Within linear response in r²SCAN, Pd2SrGe2 (space group I4/mmm, tetragonal) is found to have a r2SCAN electron-phonon coupling strength of 0.77.
Within linear response in r²SCAN, InNi5Sc12 (space group Immm, orthorhombic) is found to have a r2SCAN electron-phonon coupling strength of 0.65.
ThSbTe (space group P4/nmm, tetragonal) was studied in linear response in r²SCAN, where its r2SCAN electron-phonon coupling strength equals 0.37.
Within linear response in r²SCAN, ordered Sr0.5Ca0.5Cd2 (space group P6/mmm, hexagonal) is found to have a r2SCAN electron-phonon coupling strength of 0.46.
Zr3In (space group Pm-3m) was studied in linear response in r²SCAN, where its r2SCAN electron-phonon coupling strength equals 0.43.
Within linear response in r²SCAN, Zr (space group Fm-3m) is found to have a r2SCAN electron-phonon coupling strength of 1.28. Experiment gives Zr (P63/mmc) an electron–phonon coupling constant of 0.41 (empirical value).
Within linear response in r²SCAN, Ta5Ge3 (space group I4/mcm, tetragonal) is found to have a r2SCAN electron-phonon coupling strength of 0.46.
Within linear response in r²SCAN, Sn3In2Pr3 (space group Cmcm, orthorhombic) is found to have a r2SCAN electron-phonon coupling strength of 0.27.
Within linear response in r²SCAN, ZrHf3O (space group C2/m, monoclinic) is found to have a r2SCAN electron-phonon coupling strength of 0.34.
Within linear response in r²SCAN, GaTiGe (space group Cmcm, orthorhombic) is found to have a r2SCAN electron-phonon coupling strength of 0.41.
Within linear response in r²SCAN, IrGe (space group Pnma, orthorhombic) is found to have a r2SCAN electron-phonon coupling strength of 0.83. Experiment gives it an electron–phonon coupling constant of 0.78 (polycrystal, by McMillan's formula, McMillan formula from measured Tc and calorimetric Debye temperature).
Within linear response in r²SCAN, Mo2BC (space group Cmcm, orthorhombic) is found to have a r2SCAN electron-phonon coupling strength of 0.99.
Pt3Pr7 (space group P63mc, hexagonal) was studied in linear response in r²SCAN, where its r2SCAN electron-phonon coupling strength equals 0.64.
Ni2Sc5 (space group C2/c, monoclinic) was studied in linear response in r²SCAN, where its r2SCAN electron-phonon coupling strength equals 0.69.
BeSc6Te2 (space group P-62m, hexagonal) was studied in linear response in r²SCAN, where its r2SCAN electron-phonon coupling strength equals 0.55.
Hf3ZrN4 (space group R-3m) was studied in linear response in r²SCAN, where its r2SCAN electron-phonon coupling strength equals 0.89.